DFT (PBEsol) gives FeAlO3 [R-3] a highest spin magnetic moment among all atomic sites of 3.870 μ_B.
LDA (VWN) gives TaCu [C2/m] a density of states N(E) averaged over approximately EF ± 0.2 eV of 0.751 states/eV per atom.
DFT (PBEsol) predicts that TiNiGe [F-43m] (on the lattice of TiNiSn) has a calculated direct gap Eg,dir of 1.289 eV.
DFT (r2SCAN) gives Li2AuSn [F-43m] an a-axis lattice constant of 6.475 Å, a crystallographic density Dx of 8.063 g/cc, an average nearest-neighbor distance of 2.804 Å, a shortest bond length from Au to its first coordination sphere of 2.804 Å and a distance from Au to its farthest first-shell neighbor of 2.804 Å. In the lab, Li2AuSn (F-43m) shows a = 6.438 Å (diffraction).
DFT (PBEsol) gives TiTaO4 [P-4m2] a total magnetic moment per atom of 0.15 μB per atom.
DFT (PBEsol) predicts that BVO4 [Cmmm] (at 15 GPa) has a density of states N(E) averaged over approximately EF ± 0.2 eV of 0.135 states/eV per atom.
PET-OMat-S (machine-learned potential) gives Cu4NH [P-43m] (+1.2% biaxial strain in the (001) plane) an average volume per atom of 10.9 Å^3/atom.
HSEsol gives SrSnS3 [R3m] (at 3 GPa) a calculated energy band gap of 0.69 eV.
GW (G₀W₀@PBE) predicts that HfPtS4 [P2/m] (remark: doubtful: the step to a band edge, which was taken from another method's bands, may not hold here) has a calculated direct gap Eg,dir of 1.472 eV.
PBE+D3(BJ) predicts that Si3P4 [P6_3/m] (at 2 GPa) has a calculated energy band gap of 0.00 eV.
WC predicts that Au [Fm-3m] has a density of states N(E) averaged over approximately EF ± 0.2 eV of 0.295 states/eV per atom and an avg. Fermi velocity vF of 13.14 10⁵ m/s.
PBE+D3(BJ) gives V2Sn3S8Se2 [P3m1] (-3% biaxial strain in the (0001) plane) a total magnetic moment per atom of 0.14 μB per atom.